Compound  Space group  Case  Method  Remark  Calculated VBM–CBM gap [eV]  experimental value
BeZnSnPbBi4  I-4, #82  -  DFT-HSE06  -  0.00  -
In5GaP5As  P3m1, #156  biaxial ε∥ = -1%, (11-20) plane  DFT-PBEsol  doubtful: the gap is so narrow that the bands may be crossed or inverted  0.13  -
InZn  Pmmn, #59  using the InSn cell parameters  DFT-r2SCAN  doubtful: it relaxed to a cell whose proportions differ from the given one's by over 8%  0.00  -
K2S  Fm-3m, #225  +3% axial strain along [111] at fixed cross-section  DFT-PBEsol  -  2.25  -
CaTa2O6  P4/mmm  -  r²SCANh  -  3.42  CaTa2O6 (phase not stated): band gap 4.0 eV
BaCdW2O8  I-4m2, #119  -  DFT-HSE06  -  4.68  -
ZrScRh10  C2/m, #12  -  HISS  -  0.00  -
Pb4SnS5  I4/mmm, #139  -  HSEsol  -  0.22  Pb0.8Sn0.2S (alloy, Pnma): band gap 1.22 eV (295 K, diffuse reflectance)
Mg2GaGe  Amm2, #38  -  DFT-r2SCAN  -  0.00  -
Ba4Hf3O10  I4/mmm, #139  strained +1.5% in shear between [100] and [001]  DD-r²SCANH+SOC  -  6.18  -
CsKH2I4  I422, #97  at 1.5 gigapascals  DFT-HSE06  -  4.61  -
Pt6Zn2N  Fm-3m  -  DFT-HSE06  -  0.00  -